DFT results

rev-vdW-DF2 run on V3B4 in No. 71 finished: average volume per atom = 8.5 Å³/atom [lab value: volume 8.62 Å³/atom (295 K, diffraction)]
rev-vdW-DF2 run on trigonal V6C5 finished: average volume per atom = 9.7 Å³/atom [lab value: volume 9.79 Å³/atom (diffraction)]